DFT results

| Formula | Space group | Case | Functional | Remark | Result | observed |
|---|---|---|---|---|---|---|
| Zn<sub>4</sub>TeSe<sub>2</sub>S | P-42m, #111 | - | HSE06@PBE | - | calculated widest DOS gap near the Fermi level E<sub>F</sub> 2.018 eV; calculated E<sub>LUMO</sub> − E<sub>HOMO</sub> 2.018 eV | - |
| TiGeO<sub>4</sub> | I4<sub>1</sub>/a, #88 | V<sub>O</sub><sup>0</sup>, 24-atom cell | HSE06 | - | calculated widest DOS gap near the Fermi level E<sub>F</sub> 2.508 eV; calculated E<sub>LUMO</sub> − E<sub>HOMO</sub> 2.508 eV | - |
| WO<sub>3</sub> | P-42<sub>1</sub>m, #113 | F<sub>O</sub> (next to 1 W), 1 in 24 | HSE06 | - | calculated widest DOS gap near the Fermi level E<sub>F</sub> 1.989 eV; calculated E<sub>LUMO</sub> − E<sub>HOMO</sub> 0.000 eV | undoped WO3 (P21/c): band gap = 2.8 eV (approximate) |
| ZnHg<sub>2</sub>Te<sub>3</sub> | C2, #5 | Hg<sub>Zn</sub><sup>0</sup>, under -2% of biaxial strain in the (100) plane (on the ordered crystal's own axes), 24-atom cell | PBEsol | - | calculated widest DOS gap near the Fermi level E<sub>F</sub> 0.302 eV; calculated E<sub>LUMO</sub> − E<sub>HOMO</sub> 0.302 eV | - |
| Sc<sub>2</sub>H<sub>3</sub>P<sub>3</sub>O<sub>9</sub> | P6<sub>3</sub>/m, #176 | V<sub>O</sub><sup>0</sup> (2-fold site), 34-atom cell | r²SCAN | - | calculated widest DOS gap near the Fermi level E<sub>F</sub> 3.463 eV; calculated E<sub>LUMO</sub> − E<sub>HOMO</sub> 3.463 eV | - |
| ordered Ge<sub>0.5</sub>Si<sub>2.5</sub>N<sub>4</sub> | I-4, #82 | C<sub>N</sub> (next to 1 Ge and 2 Si), 1 in 16 | PBEsol | - | calculated widest DOS gap near the Fermi level E<sub>F</sub> 2.178 eV; calculated E<sub>LUMO</sub> − E<sub>HOMO</sub> 0.751 eV | - |
| PbNa<sub>6</sub>O<sub>5</sub> | I4mm, #107 | - | WC | - | calculated widest DOS gap near the Fermi level E<sub>F</sub> 1.500 eV; calculated E<sub>LUMO</sub> − E<sub>HOMO</sub> 1.046 eV | - |
| ZrMnO<sub>3</sub> | R3c, #161 | Ga<sub>Mn</sub>, 1 in 8 | r²SCAN | - | calculated widest DOS gap near the Fermi level E<sub>F</sub> 2.354 eV; calculated E<sub>LUMO</sub> − E<sub>HOMO</sub> 0.055 eV | - |
| MoWSSe<sub>3</sub> | P3m1, #156 | I<sub>Se</sub> (site 2 of 3), 1 in 12 | rev-vdW-DF2 | - | calculated widest DOS gap near the Fermi level E<sub>F</sub> 0.377 eV; calculated E<sub>LUMO</sub> − E<sub>HOMO</sub> 0.000 eV | - |
| ordered Ge<sub>0.25</sub>Si<sub>0.75</sub>O<sub>2</sub> | Cmmm, #65 | O<sub>i</sub><sup>0</sup>, 24-atom cell | HSE06@PBE | - | calculated widest DOS gap near the Fermi level E<sub>F</sub> 5.967 eV; calculated E<sub>LUMO</sub> − E<sub>HOMO</sub> 5.967 eV | - |
| Al2TaNbO8 | Cm | neutral Al vacancy (site 1 of 2), 36-atom cell | LDA | - | calculated widest DOS gap near the Fermi level E<sub>F</sub> 3.266 eV; calculated E<sub>LUMO</sub> − E<sub>HOMO</sub> 0.000 eV | - |
| LaBa<sub>2</sub>SbO<sub>6</sub> | R-3, #148 | - | HSEsol | - | calculated widest DOS gap near the Fermi level E<sub>F</sub> 5.789 eV; calculated E<sub>LUMO</sub> − E<sub>HOMO</sub> 5.789 eV | - |
| GeSi<sub>2</sub>O<sub>6</sub> | C2, #5 | - | HSE06@PBE | - | calculated widest DOS gap near the Fermi level E<sub>F</sub> 6.819 eV; calculated E<sub>LUMO</sub> − E<sub>HOMO</sub> 6.819 eV | - |
| wurtzite AlP | - | Si<sub>P</sub>, 1 in 18 | HSEsol | - | calculated widest DOS gap near the Fermi level E<sub>F</sub> 1.957 eV; calculated E<sub>LUMO</sub> − E<sub>HOMO</sub> 0.000 eV; total magnetization of the cell 0.996 μB; maximum atom-resolved spin moment 0.152 μB | undoped AlP (F-43m): band gap = 2.45 eV (300 K) |
| GaAl<sub>2</sub>N<sub>3</sub> | P3m1, #156 | Cd<sub>Al</sub> (site 1 of 4), 1 in 16 | HSE06 | - | calculated widest DOS gap near the Fermi level E<sub>F</sub> 2.963 eV; calculated E<sub>LUMO</sub> − E<sub>HOMO</sub> 0.000 eV; total magnetization of the cell 1 μB; maximum atom-resolved spin moment 0.246 μB | GaAl2N3 (alloy, P63mc): band gap = 4.87 eV (film, optical transmittance and reflectance) |
| β-AlGaO<sub>3</sub> | - | - | HSE06@PBE | - | calculated widest DOS gap near the Fermi level E<sub>F</sub> 4.850 eV; calculated E<sub>LUMO</sub> − E<sub>HOMO</sub> 4.850 eV | AlGaO3 (alloy, R-3c): band gap = 6.45 eV (film, XPS energy-loss onset) |
| NaCl-type SnSe | - | - | PBEsol | doubtful: the k-points may have missed a band edge, or a crossing of bands | calculated widest DOS gap near the Fermi level E<sub>F</sub> 0.233 eV; calculated E<sub>LUMO</sub> − E<sub>HOMO</sub> 0.233 eV | SnSe (orthorhombic Pnma layered): band gap = 0.86 eV (300 K, earlier reports) |
| Al<sub>6</sub>GaAs<sub>5</sub>Sb<sub>2</sub> | Cm, #8 | - | SCAN | - | calculated widest DOS gap near the Fermi level E<sub>F</sub> 0.420 eV; calculated E<sub>LUMO</sub> − E<sub>HOMO</sub> 0.420 eV | - |
| AlGa<sub>2</sub>P<sub>2</sub>Sb | Imm2, #44 | under -2.25% of biaxial strain in the (001) plane ({001} on the underlying tetragonal axes) | PBE0 | - | calculated widest DOS gap near the Fermi level E<sub>F</sub> 2.058 eV; calculated E<sub>LUMO</sub> − E<sub>HOMO</sub> 2.058 eV | - |
| NbTaLiNaO<sub>6</sub> | C2, #5 | - | HSE06 | - | calculated widest DOS gap near the Fermi level E<sub>F</sub> 5.394 eV; calculated E<sub>LUMO</sub> − E<sub>HOMO</sub> 5.394 eV | - |
| Ga2AlAs2Sb | Cm | Ge substituting for Sb, 1 in 6 | PBE | - | calculated widest DOS gap near the Fermi level E<sub>F</sub> 0.254 eV; calculated E<sub>LUMO</sub> − E<sub>HOMO</sub> 0.000 eV | - |
| TiBaO<sub>3</sub> | Pmm2, #25 | F<sub>O</sub> (site 2 of 3), under +0.8% of biaxial strain in the (100) plane, 1 in 24 | PBEsol | - | calculated widest DOS gap near the Fermi level E<sub>F</sub> 2.113 eV; calculated E<sub>LUMO</sub> − E<sub>HOMO</sub> 0.000 eV | TiBaO3 (P4mm): band gap = 3.3 eV (n-type) |
| WSeTe | - | sheet | GLLB-SC | - | calculated widest DOS gap near the Fermi level E<sub>F</sub> 1.870 eV; calculated E<sub>LUMO</sub> − E<sub>HOMO</sub> 1.870 eV | - |
| Zn<sub>3</sub>Hg<sub>2</sub>S<sub>2</sub>Te<sub>3</sub> | Cm, #8 | V<sub>S</sub><sup>0</sup> (next to 1 Hg and 3 Zn), 30-atom cell | HSE06 | - | calculated widest DOS gap near the Fermi level E<sub>F</sub> 0.812 eV; calculated E<sub>LUMO</sub> − E<sub>HOMO</sub> 0.812 eV | - |
| Y2PF3 | Cmmm | neutral F vacancy (site 1 of 2), 24-atom cell | vdW-DF2 | - | calculated widest DOS gap near the Fermi level E<sub>F</sub> 0.883 eV; calculated E<sub>LUMO</sub> − E<sub>HOMO</sub> 0.000 eV | - |
| ordered CdS<sub>0.5</sub>Se<sub>0.5</sub> | P3m1, #156 | - | HSE06 | - | calculated widest DOS gap near the Fermi level E<sub>F</sub> 1.707 eV; calculated E<sub>LUMO</sub> − E<sub>HOMO</sub> 1.707 eV | - |
| AlInMgO<sub>4</sub> | R3m, #160 | - | HSE03 | - | calculated widest DOS gap near the Fermi level E<sub>F</sub> 4.055 eV; calculated E<sub>LUMO</sub> − E<sub>HOMO</sub> 4.055 eV | - |
| cubic TiP<sub>2</sub>O<sub>7</sub> | Pa-3, #205 | Ge<sub>P</sub>, 1 in 8 | PBEsol | - | calculated widest DOS gap near the Fermi level E<sub>F</sub> 2.853 eV; calculated E<sub>LUMO</sub> − E<sub>HOMO</sub> 0.000 eV | - |
| 2H-WS<sub>2</sub> | - | under +4.5% of biaxial strain in the (0001) plane | PBE | - | calculated widest DOS gap near the Fermi level E<sub>F</sub> 0.409 eV; calculated E<sub>LUMO</sub> − E<sub>HOMO</sub> 0.409 eV | unstrained WS2 (2H, P63/mmc): band gap = 1.35 eV |
| RbCsTeSe<sub>4</sub> | Cm, #8 | Te<sub>Se</sub><sup>0</sup> (site 2 of 2), 28-atom cell | HSE06@PBE | - | calculated widest DOS gap near the Fermi level E<sub>F</sub> 1.661 eV; calculated E<sub>LUMO</sub> − E<sub>HOMO</sub> 1.661 eV | - |
| ordered Sn<sub>0.5</sub>Si<sub>0.5</sub>C | R3m, #160 | Al<sub>Si</sub>, 1 in 7 | vdW-DF-C09 | - | calculated widest DOS gap near the Fermi level E<sub>F</sub> 1.027 eV; calculated E<sub>LUMO</sub> − E<sub>HOMO</sub> 0.000 eV | - |
| Al<sub>2</sub>GaInN<sub>4</sub> | R3m, #160 | - | PBE0 | - | calculated widest DOS gap near the Fermi level E<sub>F</sub> 2.788 eV; calculated E<sub>LUMO</sub> − E<sub>HOMO</sub> 2.788 eV | - |